Computed values

With optPBE-vdW, we obtain for Ba2MgAu6Si (R-3m) a density of states within about 0.4 eV of the Fermi level of 0.401 states/eV per atom.
Calculations on Al2Ta3 (P4/mbm, no. 127) with EAM (force field) yield a shear modulus (Hill average) of 38.34 GPa, a Young's modulus (Hill average) of 106.8 GPa, an elastic constant C11 of 187.6 GPa, an elastic constant C12 of 157.3 GPa, an elastic constant C13 of 146.2 GPa and an elastic constant C33 of 220.2 GPa.
Calculations on a neutral zirconium-on-hafnium antisite defect in HfOZr (P3m1, no. 156) (27-atom supercell) with DFT (r2SCAN) yield a density of states within about 0.4 eV of the Fermi level of 0.261 states/eV per atom.
Calculations on the (110) face of NbO4Ti (I41md, no. 109) (4.7 Å thin film) with DFT (PBEsol) yield a density of states within about 0.2 eV of the Fermi level of 0.607 states/eV per atom.
Calculations on MoN3Ti2 (P4/mmm, no. 123) with DFT (r2SCAN) yield a density of 5.578 g/cm³, a mean distance to the nearest neighbour of 2.022 Å, a mean distance from Mo to its 4 nearest neighbours of 2.022 Å and a mean distance from Ti to its 4 nearest neighbours of 2.074 Å.
Calculations on scandium at the zinc position in wurtzite-stannite Cu2S4SiZn (1-in-4 replacement) with DFT (r2SCAN) yield a net spin moment of the cell of 1 μB and a largest spin moment on one atom of 0.524 μB.
With EAM (force field), we obtain for AlTi3 (P63/mmc, no. 194) a volume of 17 Å³ per atom. Experimentally, it has a volume of 16.72 Å³/atom (300 K, diffraction).
Calculations on Al2LiSc2 (P4/mbm, no. 127) with r2SCAN+rVV10 yield a volume of 20 Å³ per atom.
Calculations on a neutral Ru vacancy in CaRuB (P4/nmm) (24-atom cell, from the pure elements) with MACE-MPA-0 (machine-learned potential) yield a formation energy of 2.5 eV.
With SevenNet-l3i5 (machine-learned potential), we obtain for BeRu4Sn7 (Imma, no. 74) (pair in the far arrangement) an interaction energy of the pair (negative for attraction) of 0.600 eV.
With DFT (PBEsol), we obtain for a neutral copper-on-germanium antisite defect (site 3 of 3) in AuCa2Cu3Ge4 (P-4m2, no. 115) (30-atom supercell) a density of states within about 0.4 eV of the Fermi level of 0.401 states/eV per atom.
Calculations on the (110) surface of Ga2GeS (I-42d) (7.9 Å film) with DFT (r2SCAN) yield a surface energy of 0.7 J/m².
With MS2, we obtain for ClSbTe (P3m1, no. 156) a calculated smallest direct gap of 1.076 eV.
With hybrid DFT (HSE06), we obtain for the (010) face of AuIn4IrSr2 (Amm2, no. 38) (6.7 Å thin film) (remark: doubtful) a density of states within about 0.2 eV of the Fermi level of 0.535 states/eV per atom.
Calculations on AsB5P2Sb2 (R3m, no. 160) with B1WC yield a calculated widest gap near the Fermi level of 1.187 eV and a calculated gap between filled and empty levels of 1.187 eV.
With r2SCAN+D3(BJ), we obtain for aluminum at the tantalum position (site 1 of 2) in 4Hb-Se2Ta (1-in-12 replacement) (remark: doubtful) a lattice constant c of 25.08 Å.
With MACE-MPA-0 (machine-learned potential), we obtain for the (0001) face of Co3V (P63/mmc, no. 194) (6.0 Å thin film) a surface energy of 2.3 J/m².
Calculations on chlorine at the selenium position (site 1 of 2) in Ir4LaSe8 (R-3m, no. 166) (1-in-16 replacement) with MS-PBEl yield a density of states within about 0.4 eV of the Fermi level of 0.281 states/eV per atom.
With DFT (PBEsol), we obtain for O6SnWZn (P-31c, no. 163) a static dielectric constant of 28.
Calculations on the (100) face of AgI4Li2Na (I-42m, no. 121) (16.5 Å thin film) with SG4 yield an electron affinity of 3.2 eV.
With hybrid DFT (HSE06), we obtain for Ba2PtCu (R3m) a density of states within about 0.4 eV of the Fermi level of 0.586 states/eV per atom.
Calculations on a neutral vacant oxygen site (site 3 of 6) in Cd3MgO6Zn2 (Pm, no. 6) (24-atom supercell) with SCAN+rVV10 yield a calculated widest gap near the Fermi level of 1.144 eV and a calculated gap between filled and empty levels of 1.144 eV.
With WC, we obtain for the (001) face of AlAu (P4/nmm, no. 129) (15.8 Å thin film) a surface energy of 1.0 J/m².
With hybrid DFT (HSE06), we obtain for the (100) surface of Ag8In (I4/mmm) (17.3 Å film) a calculated band gap of 0.0 eV.
Calculations on beta-Ge2Mo with BEEF-vdW yield a density of states within about 0.4 eV of the Fermi level of 0.242 states/eV per atom.
With DFT (r2SCAN), we obtain for the (100) surface of Ni2AuZn (Pmmn) (8.5 Å film) (remark: doubtful: the cells may differ in a second way, such as a distortion that only some of them made, so their differences needn't come from the stated change) a work function of 5.0 eV.
With r2SCAN+D3(BJ), we obtain for neutral oxygen in an interstitial position in Ga4GeSr2Zn3 (P-4m2, no. 115) (30-atom simulation cell, with respect to the elemental phases) a formation energy of -2.8 eV.
With DFT (PBEsol), we obtain for the (100) face of CrFe5Ni6 (C2/m, no. 12) (6.1 Å thin film) (remark: doubtful) a mean distance to the nearest neighbour of 2.440 Å, a distance between the film's outermost nuclei of 3.995 Å and a shortest distance between two atoms of 2.430 Å.
With SOGGA, we obtain for AgAlLa4Zn2 (R-3m, no. 166) a density of states within about 0.4 eV of the Fermi level of 0.952 states/eV per atom.
Calculations on AlS10Te6Zn15 (P1, no. 1) with DFT (PBEsol) (remark: doubtful) yield a largest spin moment on one atom of 0.016 μB.
With DFT (r2SCAN), we obtain for HfCoNiIn (F-43m) a lattice constant a of 6.259 Å, a density of 11.13 g/cm³, a mean distance to the nearest neighbour of 2.710 Å and a mean distance from Hf to its 8 nearest neighbours of 2.710 Å.
With TPSS, we obtain for Al substituting for Sn (6-fold site) in CuMn2Sn2 (Pmma) (25% Al) a density of states within about 0.4 eV of the Fermi level of 0.678 states/eV per atom, a spin polarisation near the Fermi level of -28.84 %, a net spin moment of the cell of 10.68 μB and a largest spin moment on one atom of 2.987 μB.